Formula & Space group & System & Theory & Result & measured \\
\hline
GeScSbSe$_{4}$ & I$\bar{4}$m2, #119 & - & DFT-PBEsol & lattice constant a 5.551 Å; lattice constant c 11.02 Å; density 5.432 g/cm³; mean distance to the nearest neighbour 2.710 Å & - \\
ScVMo2 & P2/m & +1.5% biaxial strain in the (010) plane & DFT-PBEsol & lattice constant a 2.806 Å; lattice constant b 4.214 Å; lattice constant c 5.426 Å; density 7.531 g/cm³; mean distance to the nearest neighbour 2.627 Å; shortest distance from V to its first shell of neighbours 2.597 Å & - \\
B4 zinc oxide & - & - & DFT-PBEsol & lattice constant a 3.232 Å; lattice constant c 5.217 Å; density 5.727 g/cm³; mean distance to the nearest neighbour 1.970 Å; shortest distance from Zn to its first shell of neighbours 1.970 Å; longest distance from Zn to its first shell of neighbours 1.977 Å & a = 3.25 Å (wurtzite, bulk), density 5.61 g/cm³ (theoretical density) \\
wurtzite indium phosphide & P6$_{3}$mc, #186 & +2.4% uniaxial strain along [0001] & DFT-PBEsol & lattice constant a 4.128 Å; lattice constant c 6.975 Å; density 4.704 g/cm³; mean distance to the nearest neighbour 2.550 Å; shortest distance from P to its first shell of neighbours 2.550 Å; longest distance from P to its first shell of neighbours 2.582 Å & InP (P63mc): a = 4.142, c = 6.801 Å (nanostructure, X-ray diffraction); unstrained InP (F-43m): density 4.79 g/cm³ (300 K) \\